Formula & Symmetry & Case & Functional & Remark & Result & experiment \\
\hline
pyrochlore scandium pyrosilicate & Fd-3m, no. 227 & - & r²SCAN+D3(BJ)-ATM & - & volume 9.1 Å³/atom & Sc2Si2O7 (C2/m): volume 11.47 Å³/atom (diffraction) \\
TiZr2Si2 & P4/mbm & - & WC & doubtful: it includes the strain energy of another functional's geometry & energy of formation -0.90 eV/atom & - \\
VYOSe$_2$ & C2/m, no. 12 & at a pressure of 5 GPa & r²SCAN+D3(BJ) & - & volume 16.9 Å³/atom & - \\
Ca$_2$GeI$_6$ & R-3m, no. 166 & - & r²SCAN+rVV10 & - & computed smallest direct gap 2.481 eV & - \\
ZrHf$_3$S$_5$Te$_3$ & P3m1, no. 156 & - & BEEF-vdW & - & energy of formation -1.32 eV/atom & - \\
AuSr$_2$Ge & Amm2, no. 38 & in the unit cell of Sr$_2$IrGe & PBEsol & - & electron-phonon coupling constant λ 0.416; electrons' mean free path at 300 K 4.760 nm & - \\
KGeP & R3m, no. 160 & - & LDA & - & energy of formation -0.37 eV/atom & - \\
Be$_2$HgZnSe$_4$ & Cm & - & HISS & - & computed smallest direct gap 2.452 eV & - \\
Ga$_3$InN$_3$As & Cm, no. 8 & - & GFN1-xTB (tight binding) & - & lowest optical phonon at the zone centre (negative if imaginary) 45.57 cm⁻¹ & - \\
Rb2TaCl6 & Fm-3m & - & r²SCAN+SOC & - & volume 28.4 Å³/atom & - \\
SnTaSSe$_3$ & P3m1, no. 156 & [11-20], [1-100] shear strain component = +3% & BEEF-vdW & - & density of states within about 0.2 eV of the Fermi level 0.418 states/eV per atom; energy relative to the unstrained cell 2.902 meV/atom; shear stress 1.182 GPa & - \\
MgGa2O3Se & P1 & - & PBEsol & without LO-TO splitting & top optical phonon 652 cm-1 & - \\
Sr4SSe3 & P4/mmm & - & PET-OMAD-S (machine-learned potential) & without LO-TO splitting & top optical phonon 223 cm-1 & - \\
Al$_3$GaAs$_3$Sb & Pmm2, no. 25 & - & PBEsol & - & longitudinal speed of sound in a polycrystal 5.198 km/s; transverse speed of sound in a polycrystal 2.938 km/s; elastic Debye temperature 336.0 K & - \\
Au$_4$Fr$_4$Se$_3$S & Imm2, no. 44 & - & PBEsol & - & mean electron mass 0.33 m_e & - \\
CuAuTa & P-6m2, no. 187 & - & r²SCAN & - & volume 15.4 Å³/atom & - \\